Simulation summary

KAg2SbS3 in P-1
functional: r2SCAN0
volume: 25.2 A^3/atom
expt.: volume = 24.70 Å³/atom (293 K, diffraction)

paraelectric SbSI in Pnma
functional: HSE06, corrected for spin-orbit coupling
formation energy from the elements: -0.32 eV/atom
expt.: SbSI (phase not stated): formation enthalpy = -25.4 kcal/mol (vapour pressure measurement)

enargite-type Cu3PS4
functional: r2SCAN+rVV10
unit-cell parameter a: 7.185 Å
lattice constant b: 6.264 Å
lattice constant c: 6.019 Å
expt.: a = 7.282, b = 6.339, c = 6.075 Å (diffraction, on the paper's own axes)

chalcopyrite CuGaSe2
functional: r2SCAN+rVV10
B0: 73 GPa
expt.: bulk modulus = 71 GPa (chalcopyrite)

Ru2Si3 in Pbcn
functional: HSEsol
calculated minimum vertical gap between the valence and conduction bands: 1.09 eV
expt.: band gap = 0.7 eV (low-temperature, thermal gap, approximate)

CsCl-type CsI
functional: RPBE
unit-cell parameter a: 4.869 Å
expt.: a = 4.566 Å (single crystal)

Cr2O3 in R-3c
functional: rVV10
volume: 9.9 A^3/atom
expt.: volume = 9.65 Å³/atom (diffraction)

rhombohedral B4C in R-3m
functional: r2SCAN+D3
formation energy from the elements: -0.05 eV/atom
expt.: formation enthalpy = -17.1 kcal/mol (298 K)

La3Ni in Pnma
functional: hybrid DFT (HSE06)
magnetic moment: 0.00 μ_B/atom

CsCl-type RuAl
functional: DFT-PBEsol
unit-cell parameter a: 2.976 Å
expt.: a = 2.992 Å (diffraction)

Bi4Si3O12 in I-43d
functional: PBE+D3
B0: 66 GPa

In4(P2S6)3 in P2_1/c
functional: PBE+D3
volume: 22.1 A^3/atom
expt.: volume = 22.39 Å³/atom (diffraction)

calcite (CaCO3)
functional: RPBE
formation energy from the elements: -2.15 eV/atom
expt.: formation enthalpy = -1207.6 kJ/mol (298 K)

NbSbO4 in Pna2_1
functional: r2SCANh
formation energy from the elements: -2.30 eV/atom

Pb in Fm-3m
functional: DFT (r2SCAN)
binding energy per atom relative to free atoms: 2.81 eV/atom
expt.: cohesive energy = 2.03 eV per atom (0 K)

Cs2CrO4 in Pnma
functional: optB88-vdW
volume: 21.0 A^3/atom
expt.: volume = 20.71 Å³/atom (diffraction)